Simulation summary

crystal  symmetry  case  theory  remark  volume [Å³ per atom]  experiment
Sr3Nb2TiO9  P-3m1  -  SevenNet-l3i5 (machine-learned potential)  -  13  -
monoclinic Pb2V3O9  Cc  -  PBE+U  -  14  Pb2V3O9 (P1): volume = 13.55 Å³/atom (293 K, diffraction)
tetragonal La2PN  P4/mmm  -  r2SCAN  -  24  -
trigonal Zn5MgO6  P3m1  +1% biaxial strain parallel to (0001)  PET-OMAD-S (machine-learned potential)  -  12  -
trigonal Sn2PdAu  P3m1  -  r2SCAN  -  21  -
tetragonal AlGaN2  P4/mmm  -  PBEsol  -  9  -
B2 MgLi  Pm-3m  -  PBEsol  -  20  -
cubic RuTi  Pm-3m  3 GPa  SevenNet-0 (machine-learned potential)  -  14  RuTi (Pm-3m) at ambient pressure: volume = 14.47 Å³/atom (diffraction)
cubic dicopper oxide  Fm-3m  -  r2SCAN  -  11  Cu2O (Pn-3m): volume = 12.96 Å³/atom (diffraction)
orthorhombic CrV2CSb  Cmcm  -  PBE  -  14  -
CsLaMoO5  P4/nmm  at 3 GPa  PBE  -  18  -
tetragonal Nb2VGeSi5  I4mm  9 GPa  PET-OMat-S (machine-learned potential)  -  14  -
chalcopyrite beryllium silicon nitride  -  +2.4% strain applied along the [001] axis  r2SCAN  -  8  unstrained BeSiN2 (Pna21): volume = 8.36 Å³/atom (diffraction)
hexagonal MnZr6Te2  P-62m  -1.5% biaxial strain parallel to (10-10)  PBE  -  21  -
hexagonal Pt2Mn3Re3  P-6m2  -  PBEsol  -  13  -
AuAlSTe  R3m  -  PBE  -  27  -
orthorhombic Ge4Si  Imma  -  Tersoff (force field)  -  22  -
cubic PdNi3Mn4  Im-3m  8 GPa  LDA  -  11  -
rhombohedral GaInPSb  R3m  -1.6% strain applied along the [0001] axis  PET-OMat-S (machine-learned potential)  -  28  -
ZrMoN2  P-6m2  +1% biaxial strain in the (0001) plane  PBEsol  -  11  -
tetragonal SbAlO3  P4mm  -  rev-vdW-DF2  -  12  -
Li3As  Fm-3m  -  PBE+D3  -  13  Li3As (P63/mmc): volume = 16.27 Å³/atom (diffraction)
orthorhombic GaInAsN  I212121  -  SevenNet-l3i5 (machine-learned potential)  -  19  -
2H-aluminium phosphide  -  -  LDA  -  20  -
tetragonal Ti3ZrN4  P4/mmm  -  PBEsol  -  10  -
monoclinic NbTaLiNaO6  C2  -2% biaxial strain parallel to (100)  PBE  -  13  -
rhombohedral ScGa3O6  R-3  -  PBEsol  -  10  -
hexagonal cadmium(II) selenide  P63/mmc  -  PBEsol  -  23  CdSe (P63mc): volume = 28.05 Å³/atom (diffraction)
orthorhombic LiCsO  Cmcm  -  MACE-MPA-0 (machine-learned potential)  doubtful: it relaxed to a cell whose proportions differ from the given one's by over 8%  27  -
Cu2CdSnTe4  I-42m  -  CHGNet 0.3.0 (machine-learned potential)  -  31  -
monoclinic FeRuSe4  P2/m  -  WC  -  17  -
cubic Sr3AsSb  Pm-3m  1 GPa  revTPSS  -  38  -